When SnS (tin monosulfide) (Fm-3m, cubic) (lattice parameters set to SnSe values) is calculated with DFT-PBEsol, the average nearest-neighbor distance ⟨d_NN⟩ is 2.977 Å and the average S-site bond length (6 nearest neighbors) is 2.977 Å.
When TiWS4 (Imma, orthorhombic) (10 GPa) is calculated with DFT-r2SCAN, the calculated band-gap energy is 0.00 eV.
When a freestanding sheet of GaInSe3 (in-plane uniaxial ε = +2%, ⊥ shortest lattice translation) is calculated with DFT (LDA), the calculated band-gap energy is 0.20 eV.
As measured, GaAs (P63mc) has a highest zone-centre phonon of 267 cm⁻¹ (nanostructure, Raman scattering at room temperature). When GaAs (gallium arsenide) (P63mc, hexagonal) (lattice parameters set to GaP values) is calculated with PET-OMat-S (machine-learned potential) (remark: without LO-TO splitting), the highest-frequency Γ mode without LO–TO splitting is 293 cm-1.
When MoIrO5 (Amm2, orthorhombic) ((001)-plane biaxial strain: -0.8%) is calculated with DFT-PBEsol, the longest Ir bond length in the first coordination shell is 2.047 Å and the out-of-plane strain ε_⊥ for the (001) orientation is 0.355 %.
We ran DFT-PBE on ScGaO3 (C2/m) (+2.4% biaxial strain in the (010) plane) and found that its E_strain is 11.44 meV per atom and its average of the two in-plane principal stresses (tension taken as positive) is 6.411 GPa.
When Ti4Hf3N7 (C2/m, monoclinic) is calculated with DFT-r2SCAN, the E_form is -1.90 eV/atom.
Experimentally, Ge (Fd-3m) at ambient pressure has a volume of 22.63 Å³/atom (diffraction). When α-germanium (1.5 GPa) is calculated with DFT-PBE, the V/N is 23.6 Å³/atom.
We ran DFT-PBEsol on a freestanding sheet of W2SSe3 and found that its cell length a is 3.240 Å, its b-axis lattice constant is 5.608 Å, its average nearest-neighbor distance ⟨d_NN⟩ is 2.461 Å and its thickness between the outermost atoms is 3.400 Å.
When La2AsN2 (I4/mmm, tetragonal) (2 GPa) is calculated with PBEsol+SOC (remark: doubtful), the mean density of states in a window of roughly ±0.2 eV centred on E_F is 0.886 states/eV per atom.
We ran DFT-PBEsol on TlAsO4 (thallium(III) arsenate) (I-4, tetragonal) (remark: doubtful: the cell is unstable against strain in DFT) and found that its C11 is -1.78 GPa, its C12 is 50.38 GPa, its C13 is 10.77 GPa, its C33 is 9.11 GPa and its C44 is 6.85 GPa.
We ran DFT (LDA) on Ge3Cl8 (P21/c, monoclinic) (uniaxial strain ε = +1.6% along [010]) (remark: doubtful) and found that its electron effective mass is 1.42 m₀.
When Sn2TiZr (Pmn21, orthorhombic) is calculated with DFT-PBEsol, the calculated band-gap energy is 0.00 eV.
We ran DFT-PBEsol on Si2CGe (Cm, monoclinic) ((001)-plane biaxial strain: -1%) and found that its V/N is 14.9 Å³/atom.
When ReW3Se4Te4 (P3m1) is calculated with r2SCAN+rVV10 (remark: doubtful: the result may have an error that comes from the set-up or the analysis), the highest spin magnetic moment among all atomic sites is 0.755 Bohr magnetons.
When Ga2AlInO6 (Cm, monoclinic) is calculated with SCAN, the electron effective mass is 0.28 m₀.
When HfAl2BaO6 (I-42m, tetragonal) is calculated with DFT-PBEsol, the hole effective mass (harmonic mean over directions) is 0.969 m₀.
When a freestanding sheet of CoCdBr4 (biaxially strained in plane by +1%) is calculated with SevenNet-0 (machine-learned potential), the E_strain is 1.080 meV per atom and the average in-plane stress (tensile positive) is 0.386 N/m.
When NbN (niobium nitride) (P63mc, hexagonal) is calculated with PW91, the mean density of states in a window of roughly ±0.2 eV centred on E_F is 0.303 states/eV per atom and the average Fermi velocity is 3.229 10⁵ m/s.
When Cs2Co3SnF12 (R-3m) is calculated with PBE+U, the highest spin magnetic moment among all atomic sites is 2.790 Bohr magnetons.
We ran DFT-PBE on Mn3FeGe4 (R3) and found that its V/N is 13.3 Å³/atom.
We ran GFN1-xTB (tight binding) on GeSi9 (Cm) (remark: doubtful) and found that its electron effective mass is 0.37 m₀.
We ran RPBE on AgY6Li (P-6m2, hexagonal) and found that its V/N is 29.8 Å³/atom.
When ZrAl2BaO6 (R32, rhombohedral) (2 GPa) is calculated with MACE-MPA-0 (machine-learned potential), the V/N is 11.1 Å³/atom.
We ran DFT-PBE on Fe13Lu4C4 (Cmmm, orthorhombic) and found that its total magnetic moment per atom is 1.07 μ_B/atom.
We ran PET-MAD-S 1.6 (machine-learned potential) on TaNb2TiC4 (P2/m, monoclinic) and found that its arithmetic mean of the Voigt and Reuss shear moduli is 165.0 GPa, its aggregate Young's modulus Y (VRH) is 401.7 GPa, its Hill-averaged Poisson ratio is 0.217, its polycrystalline longitudinal sound velocity is 7.218 km/s, its polycrystalline transverse sound velocity is 4.338 km/s and its Debye temperature from elastic constants is 643.2 K.
In experiments on BP (F-43m) at ambient pressure, the static permittivity is 11. We ran DFT-PBE on BP (boron phosphide) (P63mc, hexagonal) (10 GPa) and found that its low-frequency dielectric constant is 9.3.
We ran PBE+D3(BJ) on ScAgO2 (P4/mmm, tetragonal) and found that its V/N is 14.0 Å³/atom.
Measurements on unstrained BaTiO3 (tetragonal, P4mm) find a band gap of 3.2 eV. We ran GW (G₀W₀@PBE) on tetragonal barium titanate (P4mm, tetragonal) ((100)-plane biaxial strain: +1.5%) and found that its calculated band-gap energy is 3.35 eV.
When Ni2CoFe2 (I4mm, tetragonal) (uniaxial strain ε = -1.2% along [001]) is calculated with DFT-PBEsol, the cell length a is 2.439 Å, the lattice constant c is 17.88 Å, the crystal density is 8.996 g cm⁻³, the average nearest-neighbor distance ⟨d_NN⟩ is 2.431 Å, the minimum first-shell distance around Co is 2.419 Å and the longest Co bond length in the first coordination shell is 2.517 Å.
We ran TPSS on NbTaTiC3 (P3m1, trigonal) and found that its mean density of states in a window of roughly ±0.2 eV centred on E_F is 0.325 states/eV per atom.
When AlGa2N3 (P63mc, hexagonal) is calculated with DFT-PBE, the V/N is 11.4 Å³/atom.